[r²SCANh] Cd2Sn2As3P (space group C2): theoretical band gap = 0.59 eV
[HSE06] AgGaO2 (space group Pna21): theoretical band gap = 1.87 eV [experimental value: band gap = 2.18 eV (β, cristobalite structure)]
[HSE06] Cu2MoO5 (space group C2/m): theoretical band gap = 3.18 eV
[r²SCAN+rVV10] PbSc2Se4 (space group Pnma): theoretical band gap = 1.51 eV
[HSE06] TlBiP2Se6 (space group P21/c): theoretical band gap = 1.78 eV [experimental value: band gap = 1.27 eV (powder, 295 K, diffuse reflectance)]
[PBEsol] ScHf2Sb (space group P42/mmc): theoretical band gap = 0.00 eV
[r²SCAN+rVV10] sodium ditungstate (space group P-1): theoretical band gap = 3.80 eV
[G0W0 with spin-orbit coupling] CuAu-I InAlAs2: theoretical band gap = 1.55 eV